Calculated properties

Calculations on Sc2ZnIn [Fm-3m] with r2SCAN yield a mean atomic volume of 20 Å^3/atom.
In the lab, C4N6 (Cmce) at ambient pressure shows a volume of 14.21 Å³/atom (150 K, diffraction). With vdW-DF3-opt1, we obtain for C4N6 [Cmce] (at p = 6 GPa) a mean atomic volume of 11 Å^3/atom.
Calculations on ScMoN3 [Ama2] ((100) plane strained biaxially by +3%) with rMS-RPBEl yield a mean atomic volume of 14 Å^3/atom.
Calculations on Sc2MoAl2Ga [C2/m] with r2SCAN yield a mean atomic volume of 18 Å^3/atom.
Calculations on Sn2GeC9 [P3m1] with SevenNet-l3i5 (machine-learned potential) yield a mean atomic volume of 10 Å^3/atom.
Calculations on BaMgAgBi [F-43m] with MACE-MPA-0 (machine-learned potential) yield a mean atomic volume of 30 Å^3/atom.
With PET-OMAD-S+D3(BJ) (machine-learned potential), we obtain for HRhS2 [Pmn2_1] ((010) plane strained biaxially by +2%) (remark: doubtful: it relaxed to a cell whose proportions differ from the given one's by over 8%) a mean atomic volume of 15 Å^3/atom.
Calculations on ordered Hf3Te0.5Se1.5 [Amm2] ((001) plane strained biaxially by +0.5%) with r²SCAN+rVV10 yield a mean atomic volume of 22 Å^3/atom.